Simulation summary

Formula & Space group & Case & expt. & Theory & Result \\
\hline
Co2Si-type dinickel germanide & - & shear strain of +6.75% between the [010] and [001] directions & - & PET-OMat-S (machine-learned potential) & strain energy per atom 7.554 meV atom⁻¹; shearing stress 2.962 GPa \\
monoclinic HfO2 & P21/c & at 7.5 GPa & HfO2 (monoclinic, P21/c) at ambient pressure: smallest direct gap 5.61 eV (powder, 300 K, diffuse reflectance) & revPBE & computed lowest direct band-gap energy E$_{dir}$ 4.518 eV \\
thortveitite-type indium germanate & - & uniaxial strain ∥ [001]: +1.2% & unstrained In2Ge2O7 (C2/m): band gap 4.43 eV & GGA-PBEsol & computed bandgap 2.0 eV \\
VTa$_5$C$_6$ & P$\bar{3}$m1, No. 164 & constrained to the ZrTa$_5$C$_6$ lattice & - & revTPSS & D(E) averaged from about 0.4 eV below to about 0.4 eV above E$_F$ 0.385 states/eV per atom \\